Simulation summary

| compound | symmetry | system | observed | theory | atomic volume [Å³/atom] |
|---|---|---|---|---|---|
| TaO(PO4) | C2/c | - | TaO(PO4) (P21/c): volume 14.08 Å³/atom (diffraction) | r2SCAN meta-GGA | 12.7 |
| Co$_{2}$CeSi$_{2}$ | I4/mmm | - | volume 15.34 Å³/atom (diffraction) | r2SCAN meta-GGA | 15.2 |
| ThHfAsTe2 | Cmcm | - | - | r2SCAN meta-GGA | 27.8 |
| La2PdO2Se2 | Immm | - | - | optB86b-vdW | 20.4 |
| BaFe2Al9H2 | Cmmm | - | - | r2SCAN meta-GGA | 15.7 |
| Cd2(SO3)(SO4) | Pm | - | - | r2SCAN meta-GGA | 12.8 |
| Na3AsS4 | P-421c | - | - | DFT (PBEsol) | 21.5 |
| Ti$_{5}$Li$_{4}$O$_{12}$ | C2/c | - | - | r2SCAN meta-GGA | 10.4 |
| InScSb$_{2}$O$_{8}$ | C2/c | - | - | r2SCAN meta-GGA | 11.9 |
| CaLaMg2Si2 | P4mm | - | - | r2SCAN meta-GGA | 23.8 |
| TaSiSe | P4/nmm | - | - | r2SCAN meta-GGA | 19.1 |
| SnLi$_{2}$PoO$_{6}$ | R3 | - | - | r²SCAN+rVV10 | 10.9 |
| Sn$_{2}$Pb$_{5}$Te$_{8}$ | P$\bar{3}$m1 | - | - | r2SCAN meta-GGA | 34.0 |
| SnCd$_{2}$S$_{4}$ | I$\bar{4}$ | - | - | HSE06+D3 | 24.4 |
| YCaS$_{2}$ | P4/nmm | - | - | r2SCAN meta-GGA | 21.9 |
| La3TiSb5 | P63/mcm | - | - | r²SCAN+rVV10 | 27.6 |
| Na3VO4 | Fmm2 | no spin | - | r²SCAN+U | 13.0 |
| L12 Pt3Pb | Pm-3m | - | volume 16.71 Å³/atom (diffraction) | r2SCAN meta-GGA | 17.1 |
| zirconium nitride chloride (ZrNCl) | P$\bar{3}$m1 | - | ZrNCl (R-3m): volume 17.29 Å³/atom (diffraction) | r²SCAN+D4 | 19.9 |
| LaLiTe$_{2}$ | R$\bar{3}$m | - | - | r²SCAN+rVV10 | 31.5 |
| alpha-LiSiON | - | - | - | r2SCAN meta-GGA | 9.8 |
| IrRh$_{2}$Ni | P4mm | - | - | r2SCAN meta-GGA | 13.1 |
| Ag$_{3}$Cs$_{2}$TeBr$_{3}$ | Pmm2 | - | - | r²SCAN+rVV10 | 32.7 |
| Ac3SbS3 | R3c | - | - | r²SCAN+rVV10 | 28.7 |
| Ga$_{2}$Zr | Cmcm | - | Ga2Zr (Cmmm): volume 17.69 Å³/atom (diffraction) | r2SCAN meta-GGA | 18.2 |
| InRhGe | P4/nmm | spin-unpolarized | - | r²SCAN+rVV10 | 17.9 |
| TlH$_{4}$F$_{5}$ | I4$_{1}$/a | - | - | r²SCAN+rVV10 | 12.9 |
| AuLaAs$_{2}$ | Pnma | - | - | r²SCAN+rVV10 | 22.4 |
| PbAs$_{2}$O$_{6}$ | P$\bar{3}$1m | - | - | r2SCAN meta-GGA | 12.7 |
| La3Au4Ge4 | Immm | - | - | r2SCAN meta-GGA | 22.7 |
| Sn$_{2}$BaN$_{2}$ | P$\bar{3}$m1 | - | - | r²SCAN+rVV10 | 20.3 |
| Ba3AsO | Cmcm | - | - | r²SCAN+rVV10 | 30.4 |